Simulation summary

According to TASK, FePSe (P2_1/c) has a theoretical band gap of 0.49 eV.
At the HSE06 level, the Ag2SeTe2 (100) surface (C2/m) (10.4-Å-thick slab) shows a theoretical band gap of 0.00 eV.
According to HSE06, the Hf2Ir3Mg (110) surface (P4/mmm) (4.4-Å-thick slab) has a theoretical band gap of 0.00 eV.
At the GGA-PBEsol level, a film, in (11-20) orientation, of AsISr2 (≈9-Å-thick layer, indices in the ordered crystal's lattice basis) shows a theoretical band gap of 1.13 eV.
According to HSE06, the CuInS2 (100) surface (Pnma) (6.4-Å-thick slab) has a theoretical band gap of 2.25 eV. Experimentally, bulk CuInS2 (I-42d) has a band gap of 1.54 eV (direct).
According to GGA-PBEsol, NbTa3W3 (Amm2) (remark: doubtful: it relaxed to a cell whose proportions differ from the given one's by over 8%) has a theoretical band gap of 0.00 eV.
According to SOGGA, the (110) surface of W5Ir4Ni (P4/mmm) (7.7 Å film) has a theoretical band gap of 0.00 eV.
According to HISS, a film, in (100) orientation, of AsCuSe2 (about 8 Å thick, orientation given in the ordered crystal's axes, with phosphorus in place of the outermost arsenic) has a theoretical band gap of 1.10 eV.
According to HSE12, the Al3Ir2Mn (101) surface (P4/mmm) (11.2-Å-thick slab) has a theoretical band gap of 0.00 eV.
According to HSE12, the BiHSrZn (11-20) surface (P3m1) (6.7-Å-thick slab) has a theoretical band gap of 2.05 eV.
According to HSE06, the Rh2S3 (010) surface (Pbcn) (6.0-Å-thick slab) has a theoretical band gap of 0.40 eV. Experiment gives bulk Rh2S3 (Pbcn) a band gap of 0.8 eV (300 K, thermal activation).
According to r²SCAN, the CoNi2 (001) surface (Immm) (14.7-Å-thick slab) has a theoretical band gap of 0.00 eV.
At the HSE06 level, the Al4Co5Ga (110) surface (P4/mmm) (8.0-Å-thick slab) shows a theoretical band gap of 0.00 eV.
According to HSE06, the CuRh8 (110) surface (I4/mmm) (22.6-Å-thick slab) has a theoretical band gap of 0.00 eV.
At the PBEsol+DMFT level, a (110) film of Fe5CoNi4 (about 8 Å thick ({310} on the underlying tetragonal axes)) shows a theoretical band gap of 0.00 eV.
According to r²SCAN, the (010) surface of B3NPAs (Cm) (8.9 Å film) has a theoretical band gap of 1.43 eV.
At the r²SCAN level, the Pb5S7Sn2 (001) surface (P-1) (9.2-Å-thick slab) shows a theoretical band gap of 0.92 eV.
According to r²SCAN, the Ba3Pd4Zn4 (100) surface (I-43m) (7.9-Å-thick slab) has a theoretical band gap of 0.00 eV.
At the GGA-PBEsol level, Ba4Ge8In2PbPt4Sn (I4mm) shows a theoretical band gap of 0.00 eV.
At the HSEsol level, the (10-11) surface of hcp Al (P63/mmc) (10.9 Å film) shows a theoretical band gap of 0.00 eV. As measured, bulk Al (phase not stated) has a band gap of 0 eV (a metal, no gap).
At the r²SCAN level, Al2InN4Y (P2/m) shows a theoretical band gap of 1.97 eV.
According to PBEsol+DMFT, ferberite (FeO4W) has a theoretical band gap of 1.56 eV.
At the HSE06 level, the (11-20) surface of HgInPSe (R3m) (12.6 Å film) shows a theoretical band gap of 1.36 eV.
According to HSE06, the AlPo2Tl (100) surface (I4/mcm) (8.6-Å-thick slab) has a theoretical band gap of 1.08 eV.
According to HSE06, the AlAsCa2Ge (010) surface (P2_1/m) (16.9-Å-thick slab) has a theoretical band gap of 0.98 eV.
According to r²SCAN, CoPdZn2 (P4/mmm) has a theoretical band gap of 0.00 eV.
At the HSEsol+SOC level, the AsLaP (110) surface (P2_1/c) (10.1-Å-thick slab) shows a theoretical band gap of 0.00 eV.
At the HSE06 level, a film, in (001) orientation, of SnTa (~11 Å thick, outermost Sn replaced by Pb) shows a theoretical band gap of 0.00 eV.
According to N12, the Sb2SeY3 (11-20) surface (P-3m1) (8.5-Å-thick slab) has a theoretical band gap of 0.00 eV.
At the PBEsol+DMFT level, Co5FeZr6 (Cmmm) shows a theoretical band gap of 0.00 eV.
According to r²SCAN, the PbSe (10-10) surface (P6_3/mmc) (10.9-Å-thick slab) has a theoretical band gap of 0.53 eV. When bulk PbSe (cubic, Fm-3m) is measured, the band gap is 0.28 eV.
At the r²SCAN+rVV10 level, CrMo2N4Ru (P3m1) shows a theoretical band gap of 0.00 eV.